DFT-r2SCAN gives BaHSBr (space group P6<sub>3</sub>mc) (on the lattice of BaHSI) a lowest optical-branch frequency at the BZ center (negative for an imaginary mode) of 21.95 cm-1, an ε<sub>∞</sub> (isotropic average) of 2.826, a mean long-wavelength refractive index of 1.681 and an optical birefringence (extraordinary minus ordinary) of -0.092.
HSEsol gives MoW<sub>5</sub>Pt<sub>2</sub> (space group C2/m) a volume per atom of 15.3 Å³/atom.
DFT-PBEsol gives Ga2O3 (space group Pbcn) a lowest optical-branch frequency at the BZ center (negative for an imaginary mode) of 135.0 cm-1, an ε<sub>∞</sub> (isotropic average) of 4.690 and a mean long-wavelength refractive index of 2.166. In the lab, Ga2O3 (C2/m) shows an electronic permittivity of 3.7 (square of refractive index) and a refractive index of 1.93.
DFT-r2SCAN gives ReK2RbO4 (space group I-4, No. 82) (under 5 GPa pressure) a lowest optical-branch frequency at the BZ center (negative for an imaginary mode) of 104.2 cm-1, an ε<sub>∞</sub> (isotropic average) of 3.144, a mean long-wavelength refractive index of 1.773 and an optical birefringence (extraordinary minus ordinary) of -0.109.
PET-OMat-S (machine-learned potential) predicts that Hf<sub>2</sub>N<sub>2</sub>Se (space group P6<sub>3</sub>/mmc) (remark: without LO-TO splitting) has an ω<sub>max</sub>(Γ) of 641 cm-1.
DFT-PBEsol gives Sr<sub>4</sub>CdCuP<sub>2</sub>As<sub>2</sub> (space group Pm) a volume per atom of 27.3 Å³/atom.
DFT-HSE06 predicts that MgGa<sub>2</sub> (space group R-3m) (remark: without LO-TO splitting) has an ω<sub>max</sub>(Γ) of 274 cm-1.
DFT-PBEsol predicts that Ba<sub>2</sub>CoGa (space group R3m) has a density of states within about 0.2 eV of the Fermi energy of 1.167 states/eV per atom, a G<sub>VRH</sub> of 3.41 GPa, an isotropic Young's modulus in the Voigt–Reuss–Hill (VRH) scheme of 9.61 GPa, a second-order elastic constant C<sub>11</sub> of 34.96 GPa, a second-order elastic constant C<sub>12</sub> of 29.29 GPa and a second-order elastic constant C<sub>13</sub> of 6.68 GPa.
r2SCAN+rVV10 predicts that CaAu3B (space group P4mm) has a density of states within about 0.2 eV of the Fermi energy of 0.237 states/eV per atom.
r2SCAN+D3(BJ) gives H<sub>2</sub>GaCl<sub>5</sub> (space group P1) a lowest optical-branch frequency at the BZ center (negative for an imaginary mode) of 44.84 cm-1.
optB88-vdW gives Ba<sub>2</sub>MgIn<sub>3</sub> (space group Cm) (at 1.5 GPa) a density of states within about 0.2 eV of the Fermi energy of 0.571 states/eV per atom.
r2SCAN+D3(BJ) gives mercury(II) selenide (space group C2) a volume per atom of 26.4 Å³/atom. Measurements on HgSe (F-43m) find a volume of 27.98 Å³/atom (diffraction).
DFT-PBEsol gives Ru<sub>4</sub>SnN<sub>2</sub>O (space group P-6m2) a formation energy of 0.26 eV atom⁻¹.
DFT-PBEsol gives NaAgAsCl<sub>6</sub> (space group C2) (remark: without LO-TO splitting) an ω<sub>max</sub>(Γ) of 286 cm-1.
r2SCAN+D3(BJ)-ATM predicts that Sn<sub>2</sub>OFBr (space group Cmme) (+5.4% shear strain between [010] and [001]) has a computed lowest direct bandgap of 2.180 eV.
DFT-PBEsol gives Ga<sub>4</sub>AlP<sub>5</sub> (space group Imm2) a harmonic average of the effective mass of holes over crystal directions of 0.234 m0, a G<sub>VRH</sub> of 51.37 GPa, an isotropic Young's modulus in the Voigt–Reuss–Hill (VRH) scheme of 128.4 GPa, a ν<sub>VRH</sub> of 0.249, a hardness (Vickers, empirical estimate) of 7.757 GPa and a longitudinal wave speed c<sub>L</sub> in a polycrystal of 6.372 km/s.
DFT-PBEsol predicts that Pd<sub>2</sub>Ni<sub>2</sub>GeSi (space group P4mm) has an electron-phonon resistivity at 300 K of 11.0 μΩ·cm.
r2SCAN+D3(BJ) gives In2GaTeSe2 (space group P3m1) (+0.8% uniaxial strain along [11-20]) a strain energy per atom of 0.366 meV per atom and a uniaxial stress (+ tensile, − compressive) of 0.488 GPa.
DFT-HSE06 predicts that Co<sub>2</sub>NiSi<sub>3</sub>P<sub>6</sub> (space group C2) (+2.4% biaxial strain in the (010) plane, other dimensions held) (remark: doubtful) has a computed lowest direct bandgap of 0.512 eV.
DFT-PBEsol predicts that LiLuTe2 (space group R-3m) has a Debye temperature Θ<sub>D</sub> from the average sound velocity of 207.1 K.
r2SCAN+rVV10 gives PtSnSeS<sub>2</sub> (space group C2/m) (-1.5% biaxial strain in the (010) plane) (remark: without LO-TO splitting) an ω<sub>max</sub>(Γ) of 384 cm-1.
DSH gives NaCd<sub>2</sub>GaSe<sub>4</sub> (space group Pmn2<sub>1</sub>) a computed band-gap energy of 2.72 eV.
vdW-DF3-opt1 predicts that Al<sub>3</sub>PAs<sub>2</sub> (space group I-4m2) has a computed lowest direct bandgap of 1.863 eV.
PET-OMat-S (machine-learned potential) gives lanthanum yttriate (space group C2/m) a volume per atom of 15.3 Å³/atom.
rVV10 predicts that Zr<sub>4</sub>Se<sub>3</sub>S<sub>5</sub> (space group Cm) has a bulk modulus B<sub>0</sub> of 36 GPa.
DFT-PBEsol predicts that BaLaNO (space group R3m) (+1.5% biaxial strain in the (10-10) plane, other dimensions held) has a computed band-gap energy of 0.97 eV.
PBEsol+D3(BJ) predicts that HgZnGe<sub>2</sub>Bi<sub>4</sub> (space group I-4) has a density of states within about 0.2 eV of the Fermi energy of 0.158 states/eV per atom.
WC predicts that MgCdSe2 (space group P-4m2) (-3.6% biaxial strain in the (001) plane) has a strain energy per atom of 10.28 meV per atom and an average in-plane stress (tensile positive) of -1.691 GPa.
DFT-PBEsol gives Na<sub>2</sub>K<sub>3</sub>Br<sub>5</sub> (space group C2/m) a transverse acoustic velocity v<sub>T</sub> in polycrystalline form of 1.750 km/s and a Debye temperature Θ<sub>D</sub> from the average sound velocity of 184.0 K.
DFT-r2SCAN predicts that Cd<sub>2</sub>Zr<sub>3</sub>O<sub>8</sub> (space group C2/m) (-1.6% uniaxial strain along [001]) has a strain energy per atom of 1.885 meV per atom and a uniaxial stress (+ tensile, − compressive) of -2.566 GPa.
DFT-HSE06 gives Ra<sub>2</sub>LaOsO<sub>6</sub> (space group Fm-3m) (remark: not the ground state) a magnetization M of 0.30 μB per atom.
DFT-PBEsol predicts that CrB-type YGe (space group Cmcm) (-3.6% uniaxial strain along [100], other dimensions held) has a density of states within about 0.2 eV of the Fermi energy of 0.530 states/eV per atom, a ⟨v<sub>F</sub>⟩ of 4.354 10⁵ m/s and a uniaxial stress (+ tensile, − compressive) of -6.325 GPa.